First-principles data

| Formula | Symmetry | System | Theory | Remark | Result | measured |
|---|---|---|---|---|---|---|
| Ti6NbWFe4 | I4/mmm | - | GGA-PBEsol | - | formation energy -0.27 eV/atom | - |
| La2CI2 | P-3m1 | in the unit cell of Y2CI2 | HSE12s | - | calculated band-gap energy 0.53 eV | - |
| RhPt5Cu4 | P4/mmm | - | GGA-PBEsol | - | cell volume per atom 13.5 Å3/atom | - |
| Cs2US4 | I4/mmm | - | r²SCAN+D4 | doubtful | average high-frequency dielectric constant 6.979; isotropically averaged refractive index n(λ → ∞) 2.642 | - |
| Au4Ga3Bi3 | P3m1 | +1% biaxial strain in the (0001) plane | MACE-MPA-0 (machine-learned potential) | - | cell volume per atom 24.3 Å3/atom | - |
| SrLaBiZrO6 | R3 | - | BLYP | - | formation energy -2.87 eV/atom | - |
| MgPd3 | Pmmn | - | GGA-PBEsol | - | reflectivity R(λ = 589 nm) 60.47 %; optical constant k at λ = 589 nm 3.665; n(193 nm) 0.837; optical constant k at λ = 193 nm 1.375 | - |
| L10 FeNi2Ga | I4/mmm | - | GGA-PBEsol | - | formation energy -0.24 eV/atom | - |
| C12H12N2S2 | P-1 | - | PET-MAD-S 1.6+D3(BJ) (machine-learned potential) | - | formation energy -0.03 eV/atom | - |
| LaTaN2O | Fmmm | - | mBJ | - | calculated smallest valence-to-conduction band gap at the same k-point 1.395 eV | LaTaN2O (alloy, Imma): band gap = 2.0 eV (optical measurement) |
| O1-NiO2 | P-3m1 | started as C2/m | rev-vdW-DF2 | - | VRH shear modulus G 45.22 GPa; Young's modulus E in the Hill approximation 112.6 GPa; C11 342.5 GPa; C12 85.13 GPa; C13 21.75 GPa | - |
| PuCoC2 | Amm2 | - | GGA-PBEsol | - | net magnetization 1.19 μB/atom | - |
| C9H7As3 | P-1 | - | CAM-B3LYP | - | calculated smallest valence-to-conduction band gap at the same k-point 4.136 eV | - |
| TaNb2Ni2Al7 | Cm | -1% biaxial strain in the (100) plane | MACE-MPA-0 (machine-learned potential) | - | strain energy 3.078 meV per atom; average in-plane stress (σ_xx + σ_yy)/2 (tensile > 0) -3.335 GPa | - |
| Sr2MnWO6 | P21/c | +1.6% biaxial strain in the (100) plane | CHGNet 0.3.0 (machine-learned potential) | not the ground state | strain energy 3.214 meV per atom; average in-plane stress (σ_xx + σ_yy)/2 (tensile > 0) 2.371 GPa | - |
| NbW4Mo2 | Cm | - | SevenNet-0 (machine-learned potential) | - | cell volume per atom 16.4 Å3/atom | - |
| Mn4FeIr3 | I4/mmm | - | PBEsol+DMFT | - | largest local d moment surviving at long times in the paramagnet 3.242 μ_B; largest unscreened (instantaneous) d-shell local moment 3.479 μ_B | - |
| CdSr2MnO5 | Immm | - | r²SCAN | not the ground state; doubtful | m_h* (harmonic average over directions) 2.213 m₀ | - |
| Ir3Rh5 | P4/mmm | - | SevenNet-l3i5 (machine-learned potential) | - | cell volume per atom 14.4 Å3/atom | - |
| tetragonal TaRu | - | - | GGA-PBEsol | - | cell volume per atom 15.5 Å3/atom | volume = 15.37 Å³/atom (diffraction) |
| MoO3 | Cmcm | +1% uniaxial strain along [010], other dimensions held | r²SCAN+rVV10 | - | calculated smallest valence-to-conduction band gap at the same k-point 1.209 eV | MoO3 (orthorhombic alpha-MoO3, Pnma): smallest direct gap = 3.2 eV (nanostructure, diffuse reflectance spectroscopy) |
| Pb3SSe2 | P-3m1 | biaxially strained by +1.5% in the (0001) plane, cell otherwise fixed | PET-MAD-S 1.6 (machine-learned potential) | without LO-TO splitting | ω_max(Γ) 186 1/cm | - |
| BaCuBiS3 | P2_1/m | uniaxial strain ε = +0.75% along [010] | r²SCAN | - | cell volume per atom 25.4 Å3/atom | - |
| Rh3AgCu2Al2 | Pmmm | - | HSE06 | - | cell volume per atom 13.4 Å3/atom | - |